Computed values

crystal, space group, case, functional, remark, volume [Å³/atom], experiment
Sc4InAlN6, C2/m, -1% uniaxial strain along [001], PET-OMat-S (machine-learned potential), -, 11.2, -
In5AlAs6, P3m1, -1.5% biaxial strain in the (0001) plane, DFT-LDA, -, 26.1, -
Cd3Zn3STe5, #8, (001)-plane biaxial strain: -1.5%, DFT (PBEsol), -, 28.7, -
kesterite CZGeSe, -, (001)-plane biaxial strain: -1.5%, PET-OMat-S+D3(BJ) (machine-learned potential), -, 21.4, unstrained Cu2ZnGeSe4 (I-42m): volume = 21.73 Å³/atom (diffraction)
GeSi4, R3m, -, PET-OMat-S (machine-learned potential), -, 21.0, -
Hf2TiC3, P2/m, -, DFT (PBEsol), -, 11.5, -
Cd3ZnTe4, #8, (001)-plane biaxial strain: +1.5%, bond-order (force field), -, 32.8, -
BaAl2PbO6, #123, pressurized to 1.5 GPa, r2SCAN meta-GGA, -, 11.1, -
NaAlH4, I41/a, -1.5% biaxial strain in the (001) plane, PET-OMAD-S (machine-learned potential), -, 10.8, unstrained NaAlH4 (I41/a): volume = 11.92 Å³/atom (diffraction)
CoNi3Si8, #12, +1% strain applied along the [010] axis, PET-MAD-S 1.6 (machine-learned potential), -, 12.8, -
Nb3W3Co6Cu, #8, -, PET-OMat-S (machine-learned potential), -, 13.4, -
MgCdZnO3, #44, +1.5% strain applied along the [100] axis, MACE-MPA-0 (machine-learned potential), -, 13.8, -
HfTiWN3, #156, -, PET-OMAD-S (machine-learned potential), -, 10.2, -
LaAgOSe, #156, -, DFT (PBEsol), -, 22.8, -
layered perovskite caesium antimony bromide, -, -, DFT (PBE), -, 40.8, volume = 37.80 Å³/atom (diffraction)
Fe2Pt3Ni3, P4mm, -, SevenNet-l3i5 (machine-learned potential), -, 13.4, -
lonsdaleite (carbon), #194, -, SCAN, -, 5.6, volume = 5.56 Å³/atom (diffraction)
Cs2MnSnTe4, Fddd, +1.2% uniaxial strain along [010], BLYP, -, 46.7, unstrained Cs2MnSnTe4 (Fddd): volume = 41.67 Å³/atom (diffraction)
Na2PO8F, #143, -, WC, -, 18.0, -
Hf3TaC4, #123, -, DFT (PBEsol), -, 11.9, -
TaWC2, #25, -, PET-MAD-S 1.6 (machine-learned potential), -, 11.0, -
WMo2, #69, -, CHGNet 0.3.0 (machine-learned potential), -, 16.1, -
W2SeTe3, P3m1, +1.2% biaxial strain in the (0001) plane, DFT-LDA, -, 23.1, -
Zn7S4Se3, #160, -, Stillinger-Weber (force field), -, 21.1, -
Pb2BiVO6, #123, -, DFT (PBEsol), not the ground state, 14.0, Pb2BiVO6 (Pc): volume = 16.36 Å³/atom (diffraction)
Al2B4N5As, #38, -, PBE+D3(BJ), -, 12.8, -
CoGeTe2, #12, -, MACE-MPA-0 (machine-learned potential), -, 21.9, -
Li2TaPO6, #83, -, SevenNet-l3i5 (machine-learned potential), -, 9.7, -
hR3-calcium disilicide, -, (0001)-plane biaxial strain: -2.4%, DFT (PBE), -, 21.6, unstrained CaSi2 (P-3m1): volume = 22.25 Å³/atom (diffraction)
disodium telluride, #194, pressurized to 0.5 GPa, r2SCAN+SOC, -, 27.1, Na2Te (Fm-3m) at ambient pressure: volume = 32.42 Å³/atom (diffraction)
Ti2CN, #59, +0.8% strain applied along the [100] axis, DFT (PBEsol), -, 9.6, -
scandium orthotantalate, #119, -, PET-OMat-S (machine-learned potential), -, 13.5, -